{"compound": "Nb2GeS", "space_group": "Imm2, No. 44", "system": "(010)-oriented surface, 3.5 Å slab", "method": "PBE", "N(E) within ~0.2 eV of E_F [states/eV per atom]": 0.822}
{"compound": "HfWV2O8", "space_group": "Pmmm, No. 47", "method": "MACE-MPA-0 (machine-learned potential)", "average volume per atom [A^3/atom]": 12}
{"compound": "B3 beryllium selenide", "experiment": "band gap 4.3 eV (adamantine, 300 K)", "method": "PBE+D3(BJ)", "theoretical band-gap energy [eV]": 2.6}
{"compound": "Mo3WSe2Te6", "system": "sheet", "method": "LDA", "mixing energy relative to isostructural W2SeTe3 and Mo2SeTe3 sheets [meV/atom]": 1.690}
{"compound": "W3MoS4Te4", "space_group": "Pm, No. 6", "method": "r2SCAN+D3(BJ)", "a [Å]": 6.106, "b [Å]": 3.291, "unit-cell edge length c [Å]": 13.40}
{"compound": "Ta2AgAl5", "space_group": "P4/mmm", "system": "Hg substituting for Al (next to 2 Ag, 6 Al and 4 Ta), 1 in 20", "method": "PBEsol", "a [Å]": 3.894, "unit-cell edge length c [Å]": 8.598, "average distance from the dopant site to its 12 nearest neighbors [Å]": 2.890, "ΔV_atom/V_atom [%]": 0.944}
{"compound": "RuRhAl2", "space_group": "P4/mmm", "system": "(110) surface, 4.2 Å film", "method": "BLYP", "N(E) within ~0.2 eV of E_F [states/eV per atom]": 0.963}
{"compound": "Hf2GeSi3N8", "space_group": "Cm, No. 8", "method": "PET-MAD-S 1.6 (machine-learned potential)", "remark": "doubtful: the cell and its end members may not have kept one structure", "ΔE_mix vs. Imm2 Ge3Si3N8 and Imm2 Hf3Si3N8 [meV/atom]": 80.17}
{"compound": "Hf2Zr2S5Se3", "system": "sheet", "method": "PBEsol", "a [Å]": 3.653, "b [Å]": 12.64, "mean nearest-neighbour (NN) spacing [Å]": 2.562, "thickness between the outermost atoms [Å]": 3.284, "average distance between S and its 3 nearest neighbours [Å]": 2.539}
{"compound": "InGaAl2O6", "space_group": "R3", "system": "Cd substituting for Al (site 1 of 2), 1 in 8", "method": "PBE", "net spin magnetisation per cell [μB]": 1, "largest local spin magnetic moment μ_spin [μB]": 0.123}
{"compound": "PbScAlSnO6", "space_group": "R3, No. 146", "method": "LDA", "remark": "doubtful: it includes the strain energy of another functional's geometry", "ΔE_mix vs. R3 PbAl2SnO6 and R3 PbSc2SnO6 [meV/atom]": -10.68}
{"compound": "Sc2AlN3", "space_group": "P4/mmm, No. 123", "system": "O dopant on a N site (next to 2 Al and 4 Sc), 1-in-24 replacement", "method": "PBE", "theoretical widest band gap in the vicinity of the Fermi level [eV]": 0.265, "theoretical gap between the highest occupied and lowest unoccupied levels [eV]": 0.000}
{"compound": "hexagonal La2O2S", "space_group": "P-3m1", "system": "(11-20) surface, 6.0 Å film", "method": "PBEsol", "mean nearest-neighbour (NN) spacing [Å]": 2.421, "z_max − z_min of the slab's atomic positions [Å]": 4.127, "minimum atomic pair distance r_min [Å]": 2.258}
{"compound": "ScGeBiTe4", "space_group": "R3m, No. 160", "system": "sheet, 1L", "method": "HSE06", "remark": "doubtful", "ionisation energy [eV]": 4.9}
{"compound": "Ca3MnO4", "space_group": "C2/m, No. 12", "system": "(010)-oriented surface, 8.3 Å slab", "method": "PBE+U", "net magnetization [μB per atom]": 0.6}
{"compound": "LaMn2Si2", "space_group": "I4/mmm, No. 139", "experiment": "a = 4.108, c = 10.685 Å (diffraction)", "method": "PBE", "a [Å]": 4.009, "unit-cell edge length c [Å]": 10.65}
{"compound": "RuPd4AlI2", "space_group": "I4/mmm, No. 139", "method": "PBE+D3(BJ)", "N(E) within ~0.2 eV of E_F [states/eV per atom]": 0.841}
{"compound": "TaWN2", "space_group": "P-6m2, No. 187", "system": "(11-20)-oriented surface, 5.8 Å slab", "method": "LDA", "N(E) within ~0.2 eV of E_F [states/eV per atom]": 0.607}
{"compound": "CdHgSSe", "space_group": "R3m, No. 160", "system": "(11-20)-oriented surface, 6.5 Å slab", "method": "PBE+D3", "ionisation energy [eV]": 5.6}
{"compound": "ZrC", "system": "(001) film, about 12 Å thick, with Ta for the outermost Zr", "method": "PBE", "WF [eV]": 3.8}
{"compound": "Ag2Li4BiSb", "space_group": "P4/nmm", "system": "neutral Ag vacancy (next to 8 Li and 4 Sb), 32-atom cell, from the pure elements", "method": "PET-OMat-S (machine-learned potential)", "formation energy [eV]": 0.2}
{"compound": "Sb4Se3Te2S", "space_group": "Pm", "method": "r2SCAN+rVV10", "Γ-point frequency of the computational cell's topmost phonon branch [cm^-1]": 246.8, "ΔE_mix vs. P2/m Sb4Se3Te3 and P2/m Sb4Se3S3 [meV/atom]": 16.55}
{"compound": "Hf2Ag", "space_group": "I4/mmm", "system": "(100) surface, 8.0 Å film", "method": "PBE", "mean nearest-neighbour (NN) spacing [Å]": 2.969, "z_max − z_min of the slab's atomic positions [Å]": 6.253, "minimum atomic pair distance r_min [Å]": 2.934}
{"compound": "PbCdSSe", "space_group": "R3m, No. 160", "system": "neutral Se on the Pb site, vs. pure elements, 28 atoms/cell", "method": "MACE-MPA-0 (machine-learned potential)", "remark": "doubtful: it includes the strain energy of another functional's geometry", "formation energy [eV]": 1.7}
{"compound": "chalcopyrite magnesium silicon nitride", "system": "(110)-oriented surface, 8.2 Å slab", "method": "PBE", "conduction band minimum below the vacuum level [eV]": 2.8}
{"compound": "In3NAs2", "space_group": "I-4m2, No. 119", "system": "(100)-oriented surface, 6.1 Å slab", "method": "r²SCAN", "WF [eV]": 4.7}
{"compound": "SnO (tin(II) oxide)", "space_group": "Pmn21, No. 31", "experiment": "SnO (P4/nmm): band gap 0.7 eV", "method": "PBEsol+D3(BJ)", "theoretical band-gap energy [eV]": 1.2}
{"compound": "α-germanium(II) selenide", "system": "sheet, layer count 3", "experiment": "GeSe (Pnma): band gap 1.26 eV (nanostructure, 4 layers, diffuse reflectance)", "method": "HSE06", "theoretical band-gap energy [eV]": 1.4}
{"compound": "Ga3AlO6", "space_group": "R3, No. 146", "system": "Ge dopant on a Ga site (site 2 of 3), 16.7% Ge-doped", "experiment": "Al0.5Ga1.5O3 (alloy, monoclinic beta, C2/m): band gap 5.15 eV (film, XPS energy loss onset)", "method": "PBE+D3(BJ)", "remark": "doubtful: the moment doesn't fit the electron count, so bands are partly filled on this k-mesh", "theoretical widest band gap in the vicinity of the Fermi level [eV]": 2.342, "theoretical gap between the highest occupied and lowest unoccupied levels [eV]": 0.000}
{"compound": "Pd2HgCoO4", "space_group": "C2/m, No. 12", "system": "(100)-oriented surface, 5.9 Å slab", "method": "PBE", "N(E) within ~0.2 eV of E_F [states/eV per atom]": 0.452}
{"compound": "SrCu2As2", "space_group": "I4/mmm, No. 139", "system": "Zn dopant on a Cu site, 1-in-10 replacement", "method": "LDA", "N(E) within ~0.4 eV of E_F [states/eV per atom]": 0.381}
{"compound": "SnGeTeSe", "space_group": "Cm", "method": "r²SCAN", "conduction-band effective mass [m_0]": 0.18}